First-principles data

Formula & Symmetry & System & experimental value & Functional & Remark & Formation enthalpy [eV/atom] \\
\hline
orthorhombic PtCu5Al6 & Pmmm & - & - & DFT-PBE & - & -0.32 \\
cubic GdPtHgAg & F-43m & - & - & DFT-PBE & - & -0.49 \\
trigonal PtGe (platinum monogermanide) & P-3m1 & - & PtGe (Pnma): formation enthalpy -91 kJ/mol (by direct synthesis calorimetry) & DFT (LDA) & doubtful: it includes the strain energy of another functional's geometry & -0.09 \\
WTiTe4 & - & sheet & - & DFT-PBE & doubtful: it includes the strain energy of another functional's geometry & -0.27 \\